First-principles data

We ran AM05 on ZnMgNa2B2N4 (C222) (remark: doubtful: it includes the strain energy of another functional's geometry) and found that its enthalpy of mixing ΔH_mix from the I-4m2 end members NaMgBN2 and NaZnBN2 is 0.353 meV atom⁻¹.
We ran HSE on NiCuAg8 (Cmmm) and found that its theoretical band-gap energy is 0.00 eV.
We ran GGA-PBEsol on Y2MgGeO6 (R-3) and found that its G_VRH is 62.80 GPa, its isotropic Young's modulus in the Voigt–Reuss–Hill (VRH) scheme is 163.8 GPa, its single-crystal elastic constant C11 is 283.2 GPa, its single-crystal elastic constant C12 is 125.9 GPa and its single-crystal elastic constant C13 is 53.86 GPa.
We ran r2SCAN+D3(BJ) on CdI2-type HfSe2 (+1% strain along the [0001] axis, no transverse cell relaxation) and found that its elastic strain energy is 0.202 meV atom⁻¹ and its uniaxial stress σ (positive in tension) is 0.351 GPa.
We ran rVV10 on W2MnSe4Te2 (P3m1) (remark: not the ground state) and found that its electronic density of states near the Fermi level (within about 0.2 eV) is 0.298 states/eV per atom, its degree of spin polarisation around E_F is -31.67 % and its largest single-site spin moment (m_max) is 2.183 Bohr magnetons.
When HgZn3STe3 (R3m) is calculated with PET-OMAD-S+D3(BJ) (machine-learned potential), the ΔH_f is -0.30 eV/atom.
We ran LDA on CdCa2I2Br4 (C2/m) and found that its electron band mass is 0.33 mₑ.
We ran GGA-PBEsol on W2Y2Se9 (P-1) and found that its density ρ is 6.544 g/cm³, its mean nearest-neighbour (NN) spacing is 2.477 Å, its unit cell dimension a is 8.434 Å, its cell length b is 8.787 Å, its unit-cell edge length c is 9.075 Å and its average first-shell bond length around the Se site is 2.478 Å.
When Ag2TeF6 (P-31m) is calculated with AM05, the V/N is 16.3 Å³ per atom.
We ran HLE16 on SnGeSi4 (I-4m2) and found that its theoretical minimum vertical band gap is 1.028 eV.
When Ni5Al4Si (P4/mmm) is calculated with vdW-DF-cx (remark: doubtful: it includes the strain energy of another functional's geometry), the ΔH_f is -0.62 eV/atom.
We ran HSE on ZnGePSb (Cm) and found that its theoretical band-gap energy is 0.42 eV.
When Sn2Ge3SeTe4 (R3m) ((11-20)-plane biaxial strain: -2.4%) is calculated with r2SCAN+rVV10, the strain component in the direction normal to (11-20) is 1.170 %.
We ran LDA on PbNiZr2 (P21/m) and found that its theoretical band-gap energy is 0.00 eV.
When Ga3In2As4Sb (R3m) is calculated with PET-OMat-S+D3(BJ) (machine-learned potential), the min. optical phonon freq. at Γ (imag. as negative) is 29.04 1/cm.
When Hg4SSe2Te (R3m) is calculated with PET-OMat-S (machine-learned potential), the V/N is 31.3 Å³ per atom.
We ran HSE06+D3(BJ) on Sc3BiS2Te4 (R3m) and found that its theoretical band-gap energy is 1.11 eV.
When Sn5STe4 (C2/m) is calculated with optPBE-vdW (remark: doubtful: it includes the strain energy of another functional's geometry), the ΔH_f is -0.34 eV/atom.
We ran r2SCAN+D3(BJ) on Sr4OSe3 (P4/mmm) and found that its min. optical phonon freq. at Γ (imag. as negative) is -132.4 1/cm, its average electronic part of the relative permittivity is 4.553, its zero-frequency electronic refractive index (directional average) is 2.134 and its double refraction (n_e − n_o) is -0.013.
We ran MACE-MPA-0 (machine-learned potential) on Sn2Ru2LaCa (P4mm) ((001)-plane biaxial strain: +4.5%) (remark: without LO-TO splitting) and found that its maximum zone-center phonon frequency (no LO-TO splitting) is 160 1/cm.
We ran LDA on CuKC2 (P42/mmc) (remark: doubtful: it relaxed to a cell whose proportions differ from the given one's by over 8%; without LO-TO splitting) and found that its maximum zone-center phonon frequency (no LO-TO splitting) is 2010 1/cm. Experiment gives it a highest zone-centre phonon of 1959 cm⁻¹ (powder, Raman).
We ran PET-OMat-S (machine-learned potential) on GaV4SiC2 (P-6m2) and found that its G_VRH is 125.5 GPa, its isotropic Young's modulus in the Voigt–Reuss–Hill (VRH) scheme is 305.1 GPa, its single-crystal elastic constant C11 is 319.6 GPa, its single-crystal elastic constant C12 is 87.84 GPa, its single-crystal elastic constant C13 is 119.5 GPa and its single-crystal elastic constant C33 is 315.2 GPa.
We ran rev-vdW-DF2 on rhombohedral graphite (C) (R-3m) (P = 4.5 GPa) (remark: doubtful: the k-mesh, or the interpolation on it, may be too coarse; without LO-TO splitting) and found that its maximum zone-center phonon frequency (no LO-TO splitting) is 1572 1/cm. Experiment gives C (diamond, Fd-3m) at ambient pressure a highest zone-centre phonon of 1332 cm⁻¹ (single crystal, T2g, Raman).
We ran GGA-PBEsol on NbTaSr2F14 (Pm) and found that its min. optical phonon freq. at Γ (imag. as negative) is 52.00 1/cm, its average electronic part of the relative permittivity is 2.559 and its zero-frequency electronic refractive index (directional average) is 1.600.
We ran r²SCAN on Zn7CaO8 (P3m1) (remark: without LO-TO splitting) and found that its maximum zone-center phonon frequency (no LO-TO splitting) is 558 1/cm.
When Ti2BaSrN4 (P4mm) is calculated with GGA-PBEsol (remark: without LO-TO splitting), the maximum zone-center phonon frequency (no LO-TO splitting) is 797 1/cm.
We ran HSE on CuIrTa (Cmcm) and found that its min. optical phonon freq. at Γ (imag. as negative) is 58.23 1/cm.
We ran LAK on bcc Mo (-1.5% uniaxial deformation along [001]) and found that its basal-plane resistivity scaling figure of merit (ρ_0λ) is 6.876 10⁻¹⁶ Ω m², its bulk resistivity × MFP, c direction is 6.725 10⁻¹⁶ Ω m², its elastic strain energy is 4.993 meV atom⁻¹ and its uniaxial stress σ (positive in tension) is -6.369 GPa.
When ZrTaPt (P4/nmm) is calculated with EAM (force field) (remark: doubtful: it relaxed to a cell whose proportions differ from the given one's by over 8%), the V/N is 19.2 Å³ per atom.
When In2B3N5 (I-4m2) (at 2 GPa) is calculated with r2SCAN+D3(BJ), the min. optical phonon freq. at Γ (imag. as negative) is 33.72 1/cm.
When Sb4AlNAs4 (I-4) (-0.5% uniaxial deformation along [110]) is calculated with PET-OMAD-S (machine-learned potential) (remark: doubtful: the cells may differ in a second way, such as a distortion that only some of them made, so their differences needn't come from the stated change), the elastic strain energy is -0.020 meV atom⁻¹ and the uniaxial stress σ (positive in tension) is -0.077 GPa.
We ran HSE on In2ZnAg3 (P4/mmm) and found that its theoretical band-gap energy is 0.00 eV.